At the GGA-PBE level, Cs2AuAlI6 [P4/mmm] shows a ΔEf of -0.95 eV/atom.
According to GGA-PBEsol, PbHgTe2 [P-4m2] has a ΔEf of -0.07 eV/atom.
At the GGA-PBE level, NbCo2Ni [P4/mmm] shows a ΔEf of 0.09 eV/atom.
At the GGA-PBEsol level, In3GaP3Sb [Pm] shows a ΔEf of -0.14 eV/atom.
According to MACE-MPA-0 (machine-learned potential), RbCd2AsSe [I-4m2] has a ΔEf of -0.48 eV/atom.
At the r2SCAN+rVV10 level, SnBiSbSe4 [R3m] shows a ΔEf of -0.37 eV/atom.
At the MS2 level, beta-trisilicon tetranitride [P63/m] (initially P63/m) shows a ΔEf of -1.18 eV/atom. As measured, it has a formation enthalpy of -1.226 eV/atom (powder, 298.15 K, fluorine combustion calorimetry).
According to SevenNet-0 (machine-learned potential), K2PdPbO4 [I-4m2] has a ΔEf of -0.89 eV/atom.
According to GGA-PBE, 33R-carborundum (remark: doubtful: it includes the strain energy of another functional's geometry) has a ΔEf of -0.25 eV/atom. Measurements on SiC (cubic, beta, F-43m) find a formation enthalpy of -65.3 kJ/mol (298.15 K).
According to GGA-PBE, Ni3Fe [Pmmn] has a ΔEf of -0.07 eV/atom.
At the GGA-PBEsol level, CuInSn [I4mm] shows a ΔEf of 0.08 eV/atom.
According to PET-OMat-S+D3(BJ) (machine-learned potential), Hf5S8Se2 [P-3m1] has a ΔEf of -1.63 eV/atom.
At the r2SCAN+rVV10 level, antiperovskite ZnCNi3 (remark: doubtful: it includes the strain energy of another functional's geometry) shows a ΔEf of -0.06 eV/atom.
According to GGA-PBE, G-phase Zr6Co16Ge7 has a ΔEf of -0.48 eV/atom.
According to SevenNet-l3i5 (machine-learned potential), MgZnO2 [P-4m2] has a ΔEf of -2.02 eV/atom.
At the GGA-PBE level, GaIn2PAs2 [I-4m2] shows a ΔEf of -0.26 eV/atom.
At the r²SCAN level, Mg3Zn2O5 [R-3m] (remark: doubtful: it includes the strain energy of another functional's geometry) shows a ΔEf of -2.39 eV/atom.
According to MACE-MPA-0 (machine-learned potential), Fe3Co3Pt2 [Pmmm] has a ΔEf of -0.10 eV/atom.
According to WC, CoNi4Si10 [R-3m] (remark: doubtful: it includes the strain energy of another functional's geometry) has a ΔEf of -0.45 eV/atom.
According to PET-OMat-S (machine-learned potential), MnFe2Co4Ni5 [Pmmm] has a ΔEf of -0.04 eV/atom.
At the MACE-MPA-0 (machine-learned potential) level, Heusler MnFe2Al shows a ΔEf of -0.19 eV/atom.
According to GGA-PBE, Mo6C5 [C2/m] has a ΔEf of 0.01 eV/atom.
According to r²SCAN, CoNiSi2 [P4/mmm] (remark: doubtful: it includes the strain energy of another functional's geometry) has a ΔEf of -0.28 eV/atom.
According to PET-MAD-S 1.6 (machine-learned potential), InBAl2As4 [Pm] has a ΔEf of -0.27 eV/atom.
At the r²SCAN level, YPd3N2I2 [Cc] shows a ΔEf of -0.27 eV/atom.
According to LDA, TaMoCuAl5 [P4/mmm] (remark: doubtful: it includes the strain energy of another functional's geometry) has a ΔEf of -0.24 eV/atom.
At the LDA level, gallium orthotantalate (GaTaO4) [P1] shows a ΔEf of -2.64 eV/atom.
At the GGA-PBE level, K2MgZrO4 [F-43m] shows a ΔEf of -2.33 eV/atom.
According to GGA-PBE, Pr2Co2Pt6As [Amm2] has a ΔEf of -0.68 eV/atom.
At the LAK level, PbZnTe2 [Pmn21] (remark: doubtful: it includes the strain energy of another functional's geometry) shows a ΔEf of -0.36 eV/atom.
According to LDA, SnSeTe [P3m1] has a ΔEf of -0.20 eV/atom.
According to GGA-PBE, TiNbO4 [P21] (remark: doubtful: it includes the strain energy of another functional's geometry) has a ΔEf of -2.90 eV/atom.